We ran DFT-PBE on InBNAs (space group Pmm2) (remark: doubtful: it includes the strain energy of another functional's geometry) and found that its E_form is 0.00 eV per atom. We ran DFT-PBE on Hf₃TiAl₂C₂ (space group P-3m1) (ordered P-3m1 structure with 17% unlike-atom pairs) and found that its calculated E_gap is 0.00 eV. When AlB2-type HoB₂ ((0001) biaxial strain, ε = -2%) is calculated with DFT-PBE (remark: doubtful), the density of states within about 0.2 eV of the Fermi energy is 0.801 states/eV per atom and the spin polarization near E_F is -47.62 %. We ran DFT-r2SCAN on wurtzite ZnS (space group P63mc) (+2% biaxial strain in the (0001) plane) and found that its lattice strain perpendicular to the (0001) planes is -1.100 %. When Mo₃AlC₂ MAX phase is calculated with DFT-r2SCAN, the atomic volume is 12.4 A^3/atom. We ran DFT-PBE on BaSrHf2O6 (space group Fm-3m) (+1% biaxial strain in the (111) plane) and found that its unit cell dimension a is 8.407 Å, its ρ is 7.579 g/cm^3, its average nearest-neighbor distance is 2.272 Å, its shortest Hf nearest-neighbour distance is 2.102 Å, its maximum distance from Hf to its first-shell neighbors is 2.102 Å and its lattice strain perpendicular to the (111) planes is -0.733 %. When CuSnO₂ (space group P4mm) is calculated with SevenNet-l3i5 (machine-learned potential) (remark: doubtful: it includes the strain energy of another functional's geometry), the E_form is -0.85 eV per atom. When ZnSiN2 (space group R3m) is calculated with DFT (LDA), the E_form is -0.85 eV per atom. We ran DFT-PBE on Cu and found that its atomic volume is 12.1 A^3/atom. Measurements on it find a volume of 11.81 Å³/atom (diffraction). When Al₂AsSb (space group R3m) is calculated with HSE06@PBE, the calculated E_gap is 1.12 eV. When VFe₃N (space group Pm-3m) is calculated with DFT-PBE (remark: doubtful), the calculated E_gap is 0.00 eV. When Ga₃AlIn₂N₆ (space group P31m) (-1.5% uniaxial deformation along [1-100]) is calculated with DFT-r2SCAN, the atomic volume is 12.4 A^3/atom.